La₂CoAlO₆ (space group P4/mmm, #123) by DFT-PBE (remark: doubtful) => net moment 0.11 μB per atom
Mn₂As (space group P6̄2m, #189), with the lattice vectors of Mn₂P by LAK => net moment 1.74 μB per atom
SiGeN₂O (space group Cc, #9), uniaxial strain ∥ [100]: +1% by DFT-PBE => longest distance from Ge to its first shell of neighbours 1.849 Å, mean transverse strain -0.229 %
Si₇C (space group P4̄3m, #215), +3.6% [110]/[001] shear strain by DFT-PBEsol => mean distance to the nearest neighbour 2.114 Å, shortest distance from C to its first shell of neighbours 1.986 Å, longest distance from C to its first shell of neighbours 2.017 Å
SnMoTe₄ (space group P2/m, #10) by DFT (r2SCAN) => volume 30.0 Å³ per atom
LiP₂VSe₆ (space group C2, #5) by DFT (LDA) => net moment 0.20 μB per atom
TlBi₂ (space group P6/mmm, #191) by PET-OMAD-S (machine-learned potential) => elastic constant C44 7.81 GPa, Poisson's ratio (Hill average) 0.396, longitudinal speed of sound in a polycrystal 2.263 km/s, transverse speed of sound in a polycrystal 0.938 km/s, elastic Debye temperature 101.2 K [lab value: Debye temperature = 104 K (hexagonal AlB2-type, ceramic, calorimetric, relaxation calorimetry)]
Hf2Zr3O10 (space group C2/m) by DFT-PBE => mean electron mass 0.91 electron masses
InSbSe₂ (space group I4/mcm, #140) by DFT (LDA) => volume 24.9 Å³ per atom
Sn₃S₅Se (space group P3m1, #156), uniaxial strain ∥ [0001]: +3% by SevenNet-l3i5+D3(BJ) (machine-learned potential) => volume 23.8 Å³ per atom
ordered Si₁.₅Ge₀.₅C (space group Imm2, #44), uniaxially strained by +1.6% along [100], zero transverse strain by LAK => density of states within about 0.2 eV of the Fermi level 0.123 states/eV per atom
SnBiScTe₄ (space group R3m, #160) by rev-vdW-DF2 => density 6.514 g/cm³, mean distance to the nearest neighbour 3.013 Å, lattice constant a 4.314 Å, lattice constant c 41.89 Å, mean distance from the Sc site to its 6 nearest neighbours 2.972 Å
ordered Ga₀.₇₅Al₀.₂₅P₀.₅Sb₀.₅ (space group Fmm2, #42) by PBE+D3(BJ) (remark: doubtful: it includes the strain energy of another functional's geometry) => energy relative to the Pmm2 order 0.275 meV/atom
GeSSe, freestanding sheet by DFT (LDA) => mean in-plane Young's modulus of the sheet 85.26 N/m
WCrB₈ (space group C2/m, #12) by PET-OMat-S (machine-learned potential) => lowest optical phonon at the zone centre (negative if imaginary) 202.1 cm⁻¹
Ti3In (space group Pm-3m) by DFT-PBEsol => volume 17.3 Å³ per atom